DFT results

Crystal; Symmetry; System; Functional; K0 [GPa]; experiment
NbNF; #65; -; PET-MAD-S 1.6 (machine-learned potential); 187; -
MoTiN2; P-6m2; -; PET-MAD-S 1.6 (machine-learned potential); 237; -
Sr2HfZrO6; #225; at 5 GPa; GGA-PBEsol; 191; -
Ta2MoCo9; #160; -; EAM (force field); 195; -
Hg8S2Se3Te3; #6; -; Stillinger-Weber (force field); 50; -
Ba2YBiO6; #225; on the lattice of Ba2YNbO6; r²SCAN; 163; -
ordered TiS1.5Se0.5; #156; -; DFT-LDA; 51; -
In4Te2SeS; #156; -; SevenNet-l3i5+D3(BJ) (machine-learned potential); 28; -
SrFI; #194; -; GGA-PBEsol; 41; -
wurtzite ZnSe; #186; -; GGA-PBE; 57; ZnSe (F-43m): bulk modulus = 61.8 GPa
pyrite-type GeO2; -; -; PET-OMAD-S (machine-learned potential); 259; GeO2 (rutile type, P42/mnm): bulk modulus = 265 GPa (K' fixed at 4, high-pressure X-ray diffraction)
In5ScN6; #157; -; PET-OMat-S+D3(BJ) (machine-learned potential); 129; -
1T-TaS2; P-3m1; -; PBE+D3(BJ); 53; -
Li5GaN2Te; #123; -; DFT-LDA; 45; -
CdHgSSe; #160; -; MACE-MPA-0+D3(BJ) (machine-learned potential); 50; -
Nb2Mo; #164; -; PET-OMAD-S (machine-learned potential); 179; -
rhombohedral Sb2Se3; -; -; revPBE+D3; 33; Sb2Se3 (Pnma): bulk modulus = 32.7 GPa (powder, pressure-volume equation of state)
zinc-blende GaAs; #216; -; PBE+D4; 70; bulk modulus = 75.5 GPa
ZnSnPSb; Pmm2; -; PET-OMat-S (machine-learned potential); 49; -
CaCdSi2O6; #15; -; DFT-LDA; 116; -
MgCdZn2Te4; P-4m2; -; MACE-MPA-0 (machine-learned potential); 39; -
2H-Si0.5Ge0.5; -; -; GFN1-xTB (tight binding); 76; -
HfSi5C5Sn; #156; -; PET-OMat-S (machine-learned potential); 153; -
Sc2GaAlN4; #160; -; PET-OMat-S (machine-learned potential); 203; -